Computed values

With PET-OMat-S (machine-learned potential), we obtain for Ni$_{6}$PtFe (Pmm2, no. 25) ((001)-plane biaxial strain: +1.5%) an energy relative to the unstrained structure of 5.127 meV/atom and a mean in-plane stress σ$_{∥}$ (positive = tensile) of 4.643 GPa.
With HSE06@PBE, we obtain for a 2D slab of InSe an electron affinity χ of 4.35 eV.
Calculations on Pu2C3-type La$_{2}$C$_{3}$ (under uniaxial strain of -1.5% in the [111] direction) with DFT-PBE (remark: doubtful: the cells may differ in a second way, such as a distortion that only some of them made, so their differences needn't come from the stated change) yield a lattice parameter a of 8.818 Å, a ρ$_{calc}$ of 6.082 g/cm^3, an average distance from each atom to its closest neighbor of 1.871 Å and an average transverse strain of 0.759 %. Experimentally, unstrained La2C3 (I-43d) has a = 8.81 Å (300 K, time-of-flight neutron powder diffraction) and a density of 6.079 g/cm³ (X-ray density).
With DFT-PBE, we obtain for ZnMnPI (P3m1, no. 156) (remark: not the ground state) a volume of 23.5 Å³/atom.
With DFT (LDA), we obtain for vacancy-ordered double perovskite potassium hexachlorotitanate(IV) (Fm$\bar{3}$m) (remark: doubtful) a hole effective mass m$_{h}$* harmonically averaged over directions of 1.115 m_e.
Calculations on α-Ti$_{3}$C$_{2}$Si ((0001)-plane biaxial strain: +1.6%, cell clamped out of plane) with DFT-PBE yield a DOS within ~0.4 eV of E$_{F}$ of 0.322 states/eV per atom, an energy relative to the unstrained structure of 7.057 meV/atom and a mean in-plane stress σ$_{∥}$ (positive = tensile) of 6.796 GPa.
With DFT-PBE, we obtain for ordered Zr$_{1.5}$Ti$_{1.5}$InC (P-4m2, no. 115) ((001)-plane biaxial strain: +2.25%) a relative change in the (001) interplanar spacing of -1.123 %.
Calculations on V$_{2}$CoSe$_{4}$ (C2/m, no. 12) (under uniaxial strain of +1% in the [100] direction) with DFT (r2SCAN) yield a DOS within ~0.2 eV of E$_{F}$ of 0.652 states/eV per atom, an energy relative to the unstrained structure of 0.682 meV/atom and a uniaxial stress (tension positive) of 1.312 GPa.
Calculations on GeSi$_{2}$N$_{4}$ (Pm, no. 6) with RPBE yield a hole effective mass m$_{h}$* harmonically averaged over directions of 1.240 m_e.
Calculations on Zr$_{2}$HfO$_{6}$ (C2, no. 5) with TPSS (remark: doubtful) yield a hole effective mass m$_{h}$* harmonically averaged over directions of 2.181 m_e.
Calculations on VCoCdO$_{4}$ (Pmmn, no. 59) with DFT (r2SCAN) yield a net magnetic moment μ of 0.57 Bohr magnetons per atom.
Calculations on CdSb$_{2}$ (Pna2$_{1}$, no. 33) with DFT-PBE yield a ρ$_{calc}$ of 5.302 g/cm^3, an average distance from each atom to its closest neighbor of 2.839 Å, a lattice parameter a of 11.34 Å, a b of 6.288 Å, a c-axis lattice parameter of 6.255 Å and a mean distance between the antimony site and the 2 closest atoms of 2.844 Å.